Computed values

We ran HISS on monoclinic Cu₂GeS₃ (Cc) (on the r2SCAN structure) and found that its calculated E_g^dir is 1.67 eV. Experimentally, it has a band gap of 1.59 eV (exciton photoluminescence).

When rhombohedral S (R3̄) is calculated with DFT-PBE (remark: it relaxed far from the starting structure), the volume is 33 Å^3/atom. As measured, S (R-3) has a volume of 23.56 Å³/atom (183 K, diffraction).

When B31 RhGe is calculated with HSE06+D3, the E_f is -0.8 eV/atom. Experiment gives it a formation enthalpy of -113.8 kJ/mol (direct synthesis calorimetry).

We ran DFT-HSE06 on MnP-type PdGe (Pnma) and found that its E_f is -0.5 eV/atom.

When rock-salt EuO is calculated with DFT-r2SCAN, the magnetization M is 3.5 μB/atom. Experiment gives EuO (Fm-3m) a saturation moment per atom of 3.4 μB (ground state).

We ran DFT-r2SCAN on spinel ZnGa₂O₄ (remark: without LO-TO splitting) and found that its ω_max(Γ) is 709 1/cm. Experiment gives ZnGa2O4 (Fd-3m) a highest zone-centre phonon of 706 cm⁻¹ (powder, Raman).

When CoPdO₂ delafossite is calculated with DFT-PBEsol, the G_iso is 91.1 GPa, the isotropic Young's modulus is 242 GPa, the ν (polycrystalline) is 0.327, the second-order elastic constant C11 is 339 GPa, the second-order elastic constant C12 is 138 GPa and the second-order elastic constant C13 is 158 GPa.

When cubic perovskite CsSnCl₃ is calculated with RPBE, the cell length a is 5.753 Å. In experiments on it, a = 5.589 Å (powder XRD).

When hexagonal Ce₂O₃ is calculated with DFT (LDA), the Ce spin magnetic moment m_s is 0.77 μB.

When Ti2InC (P63/mmc) is calculated with PET-OMat, harmonic, on a structure that the potential relaxed and DFT didn't (remark: without LO-TO splitting), the ω_max(Γ) is 627 1/cm.

We ran BEEF-vdW on marcasite FeTe2 (Pnnm) and found that its cell length a is 5.290 Å, its lattice parameter b is 6.296 Å and its unit-cell parameter c is 3.915 Å. When FeTe2 (Pnnm) is measured, a = 5.26 Å (ε, oP6, on the paper's own axes).

We ran DFT-r2SCAN on Tl₄Nb₂S₁₁ (P1̄) and found that its volume is 27 Å^3/atom. As measured, Tl4Nb2S11 (P-1) has a volume of 25.44 Å³/atom (diffraction).

When NiCr2O4 (Fd-3m) is calculated with HSEsol, the calculated E_g^dir is 3.33 eV. When NiCr2O4 (Fd-3m) is measured, the optical gap is 1.8 eV (spinel, ceramic, 298 K, direct-transition plot, UV-Vis absorption).

When BaNiF₄ (Cmc2₁) is calculated with DFT-PBE, the static dielectric constant κ is 13.

We ran vdW-DF3-opt2 on L12 ZrRh₃ (Pm3̄m) and found that its cell length a is 3.929 Å. Measurements on it find a = 3.887 Å (Cu3Au-type, rhodium-rich limit of homogeneity range).

When CsErZnTe₃ (Cmcm) is calculated with r2SCAN+rVV10, the cell length a is 4.353 Å, the lattice parameter b is 16.746 Å and the unit-cell parameter c is 11.537 Å. Experimentally, it has a = 4.36, b = 16.706, c = 11.534 Å (153 K, diffraction, on the paper's own axes).

When YRh2 (Fd-3m) is calculated with DFT-r2SCAN, the E_f is -0.8 eV/atom. When it is measured, the formation enthalpy is -196 kJ/mol (by direct-synthesis calorimetry).

We ran DFT-r2SCAN on chalcopyrite AgGaS₂ (I4̄2d) and found that its E_f is -0.6 eV/atom. As measured, AgGaS2 (I-42d) has a formation enthalpy of -302.8 kJ/mol, or -0.7846 eV/atom (298 K, EMF).

When marcasite-type OsP2 (Pnnm) is calculated with r2SCAN0, the volume is 14 Å^3/atom. Experimentally, it has a volume of 14.64 Å³/atom (diffraction).

When Mg₂Cu (Fddd) is calculated with PET-OMat (a learned potential that was trained on PBE), at its own relaxed structure and not DFT's, the E_f is -0.1 eV/atom. Experiment gives Mg2Cu (Fddd) a formation enthalpy of -28.8 kJ/mol (298 K).

When antifluorite Be₂B is calculated with HSEsol, the incompressibility is 153 GPa. As measured, it has a bulk modulus of 126 GPa (ceramic, ultrasonic velocity).

When L12 PdAu3 (Pm-3m) is calculated with revTPSS, the E_f is -0.1 eV/atom. In the lab, PdAu3 (alloy, Fm-3m) shows a formation enthalpy of -32 kJ/mol (298 K, direct reaction calorimetry).

When Fe₂Ge₃ (P4̄c2) is calculated with DFT (LDA), the volume is 13 Å^3/atom.

When GdPdBi (F-43m) is calculated with DFT-r2SCAN, the G_iso is 40.5 GPa, the isotropic Young's modulus is 105 GPa, the ν (polycrystalline) is 0.293, the second-order elastic constant C44 is 40.8 GPa and the second-order elastic constant C66 is 40.8 GPa. Measurements on GdPdBi (F-43m) find a Young's modulus of 102 GPa (half-Heusler, polycrystal, PEM).